| compound | space group | case | observed | theory | result |
|---|---|---|---|---|---|
| trigonal Zr3Si5C8 | P3m1 | - | - | r2SCAN meta-GGA | lattice parameter a 3.250 Å; c-axis lattice parameter 21.93 Å; crystal density 4.223 g/cc; ⟨d_NN⟩ 1.944 Å |
| C49 zirconium disilicide | - | under uniaxial strain of +1.5% in the [100] direction | ZrSi2 (Cmcm): a = 3.72, b = 14.76, c = 3.67 Å (diffraction, on the paper's own axes); unstrained ZrSi2 (orthorhombic, Cmcm): density 4880 kg/m³ | r2SCAN meta-GGA | lattice parameter a 3.743 Å; unit-cell parameter b 14.80 Å; c-axis lattice parameter 3.654 Å; crystal density 4.836 g/cc; ⟨d_NN⟩ 2.580 Å; smallest first-neighbour distance of zirconium 2.733 Å |
| trigonal molybdenum cobalt gallium carbide MoCoGaC | P-3m1 | - | - | r2SCAN meta-GGA | lattice parameter a 2.940 Å; c-axis lattice parameter 12.52 Å; crystal density 8.385 g/cc; ⟨d_NN⟩ 2.156 Å; shortest Mo–X distance (X any atom) 2.111 Å |
| trigonal Al2ZnGeO6 | P-3m1 | - | - | r2SCAN+D3(BJ) | lattice parameter a 2.964 Å; c-axis lattice parameter 13.74 Å; crystal density 4.576 g/cc; ⟨d_NN⟩ 1.829 Å |
| orthorhombic AgNCO | Cmcm | at 2 GPa | AgNCO (Cmcm): a = 3.88, b = 10.752, c = 5.804 Å (crystal structure redetermination, on the paper's own axes); AgNCO (orthorhombic, Cmcm) at ambient pressure: density 4.107 g/cm³ (single crystal, X-ray density, X-ray diffraction) | r2SCAN+D3(BJ) | lattice parameter a 3.322 Å; unit-cell parameter b 11.10 Å; c-axis lattice parameter 5.813 Å; crystal density 4.643 g/cc; ⟨d_NN⟩ 1.435 Å; smallest first-neighbour distance of oxygen 1.241 Å |
| orthorhombic TiTaHfCo6Si6 | Fmm2 | - | - | r2SCAN meta-GGA | lattice parameter a 5.146 Å; unit-cell parameter b 9.583 Å; c-axis lattice parameter 15.44 Å; crystal density 8.111 g/cc; ⟨d_NN⟩ 2.322 Å; smallest first-neighbour distance of cobalt 2.191 Å |
| MoWO6 | P4mm | -3% biaxial strain in the (001) plane | - | r2SCAN meta-GGA | lattice parameter a 5.138 Å; crystal density 5.617 g/cc; ⟨d_NN⟩ 1.788 Å; longest center-to-vertex distance in the Mo coordination polyhedron 1.860 Å |
| Zr2IrRu3 | R-3m | -0.75% biaxial strain in the (0001) plane | - | r2SCAN meta-GGA | lattice parameter a 5.102 Å; c-axis lattice parameter 13.08 Å; crystal density 11.46 g/cc; ⟨d_NN⟩ 2.714 Å; smallest first-neighbour distance of ruthenium 2.551 Å; longest center-to-vertex distance in the Ru coordination polyhedron 2.630 Å |